DFT results

1. Mg$_3$Ag$_2$Ga$_9$ (space group #12), substitutional lead impurity at the silver site ($\mathrm{Pb_{Ag}}$), site fraction 1/4: r2SCAN-L (remark: doubtful: it includes the strain energy of another functional's geometry) ΔE$_{sub}$ 1.2 eV
2. Sr$_4$Ir$_2$CdIn$_3$ (space group #8): optB88-vdW (remark: doubtful: it includes the strain energy of another functional's geometry) E$_f$ -0.4 eV per atom
3. WMnNi2 (space group I4/mmm), (100) surface, 3.5 Å film: DFT (r2SCAN) work function 4.6 eV
4. AgCd$_2$AlO$_4$ (space group #121), (100) face, 12.6 Å thick film: hybrid DFT (HSE06) E$_{vac}$ − E$_{CBM}$ 6.0 eV
5. BaPt$_2$AsSb (space group #11), (010) face, 6.9 Å thick film: MVS theoretical band gap 0.0 eV
6. TaV$_2$ (space group #194), neutral vanadium vacancy ($\mathrm{Vac_{V}}$) (6-fold site), Ta-rich case, periodic cell with 36 atoms: DFT (PBEsol) formation energy 2.6 eV
7. Mn2O3 (space group Ia-3), neutral H interstitial, 40-atom cell: DFT (r2SCAN) maximum host-atom displacement 0.111 Å
8. In3Al2PSb4 (space group R3m), Sn substituting for Sb (site 2 of 4), 1 in 16: MACE-MPA-0 (machine-learned potential) ΔE$_{sub}$ 0.4 eV
9. Y$_3$Pd$_8$Cu (space group #8), neutral interstitial carbon atom ($\mathrm{C_{i}}$), 36 atoms per supercell: r2SCAN+SOC near-Fermi-level density of states (DOS, window half-width ≈ 0.4 eV) 0.430 states/eV per atom
10. Sn5S6Se4 (space group Cm), P substituting for Se (site 3 of 4), 1 in 8: DD-r2SCANH (remark: doubtful) theoretical width of the largest electronic gap close to E$_F$ 0.641 eV, net spin magnetic moment per cell 0.500 μ_B, maximum site-projected spin moment 0.233 μ_B; vs expt.: undoped SnS1.2Se0.8 (alloy, P-3m1): optical gap = 1.71 eV (300 K, piezoreflectance)
11. K2FeO6I (space group Fm-3m), neutral O vacancy, 40-atom cell: r2SCAN-L (remark: not the ground state; doubtful: the moment doesn't fit the electron count, so bands are partly filled on this k-mesh) net spin magnetic moment per cell 19.85 μ_B, maximum site-projected spin moment 3.930 μ_B
12. NiAl$_5$ (space group #140), substitutional tin impurity at the aluminum site ($\mathrm{Sn_{Al}}$) (10-fold site), site fraction 1/40: MS1 near-Fermi-level density of states (DOS, window half-width ≈ 0.4 eV) 0.270 states/eV per atom